With PET-OMAD-S+D3(BJ) (machine-learned potential), we obtain for ordered RuGe$_{0.25}$Si$_{0.75}$ in R3, #146 (+3% biaxial strain in the (0001) plane) a volume per atom of 13.3 Å³/atom.
Calculations on SbB4As5 in R3m with DFT (PBEsol) yield a volume per atom of 16.1 Å³/atom.
With DFT (PBEsol), we obtain for AuCu3-type Ga$_3$Sc (remark: without LO-TO splitting) a top zone-centre optical mode of 270 cm-1.
With vdW-DF-cx, we obtain for spinel Cr$_2$CdS$_4$ in Fd$\bar{3}$m, #227 (spins alternating (001) planes) a magnetic moment of 0.00 μ_B/atom. Experiment gives Cr2CdS4 (Fd-3m) a net moment of 0.857 μB/atom (at 2 K, by SQUID magnetometry, on a single crystal).